Calculated properties

## KOsONCl5 (P21/m)
r²SCAN+rVV10 results
field gradient Vzz (Os): -27.6 ×10²¹ V/m²
field gradient's asymmetry (Os): 0.01

## Ag$_{2}$BaGeS$_{4}$ (No. 121), neutral $\mathrm{Vac_{Ge}}$, Ge-rich limit
r2SCAN meta-GGA results
defect formation energy: 3.71 eV

## Bi4Te5S (Cm), holes
HSE06 + SOC results
Seebeck coefficient at 300 K (doping 1e+21 per cm³): 33 μV/K

## AuLa$_{6}$N (No. 148), 197Au Mössbauer effect
r2SCAN meta-GGA results
quadrupole splitting (Au): 1.19 mm/s
field gradient Vzz (Au): 11.2 ×10²¹ V/m²
field gradient's asymmetry (Au): 0.00

## Cu$_{3}$SbSe$_{3}$ (No. 62), at the r²SCAN equilibrium geometry
G₀W₀@HSE06 results
calculated band gap: 1.50 eV
lab value: band gap 0.95 eV (powder, 295 K, optical absorption edge)

## RuLi$_{3}$O$_{4}$ (No. 13)
r2SCAN meta-GGA results
Neel temperature: 43 K
mean field temperature: 87 K
Curie Weiss temperature: -160 K
magnon bandwidth: 18 meV
fastest magnon speed: 6.7 km/s
slowest magnon speed: 4.1 km/s
lab value: Néel temperature 40 K (by neutron diffraction, on a powder), highest magnon energy 8.5 meV (at 5 K, by inelastic neutron scattering, on a powder)

## Ir$_{3}$YB$_{2}$ (No. 191)
r2SCAN meta-GGA results
field gradient Vzz (Ir): 16.6 ×10²¹ V/m²
field gradient's asymmetry (Ir): 0.45
quadrupole coupling size (Ir): 327 MHz
highest NQR line (Ir): 169 MHz

## CoFe$_{2}$P (No. 82)
r²SCAN + SOC results
magnetic anisotropy constant: -0.28 MJ/m³
magnetic anisotropy energy: -0.026 meV per magnetic atom

## In$_{7}$Ag (No. 225)
r2SCAN meta-GGA results
energy above hull: 69 meV/atom

## H-terminated diamond (100) contacted by Zr$_{3}$Cu$_{4}$Si$_{2}$
r2SCAN meta-GGA results
interface energy: 1.87 J/m²

## amorphous Fe$_{0.58}$Si$_{0.19}$P$_{0.23}$
r2SCAN meta-GGA results
remark: a learned potential made the glass
Young's modulus: 157.793 GPa

## VS (No. 194)
r²SCAN + SOC results
magnetic anisotropy constant: -0.20 MJ/m³
magnetic anisotropy energy: -0.040 meV per magnetic atom

## CuIrZr$_{2}$ (No. 26)
r2SCAN meta-GGA results
field gradient Vzz (Ir): 24.9 ×10²¹ V/m²
field gradient's asymmetry (Ir): 0.17
quadrupole coupling size (Ir): 491 MHz
highest NQR line (Ir): 247 MHz

## HgCsBr$_{3}$ (No. 152)
r²SCAN+rVV10 results
quadrupole coupling size (Hg): 302 MHz
highest NQR line (Hg): 152 MHz

## TiMnCaSrO$_{6}$ (No. 99)
r2SCAN meta-GGA results
Neel temperature: 71 K
mean field temperature: 189 K
Curie Weiss temperature: -250 K
magnon bandwidth: 32 meV
fastest magnon speed: 13 km/s
slowest magnon speed: 1.1 km/s

## CoNiCa$_{2}$N$_{2}$ (No. 136)
r²SCAN + SOC results
magnetic anisotropy constant: 0.13 MJ/m³
magnetic anisotropy energy: 0.073 meV per magnetic atom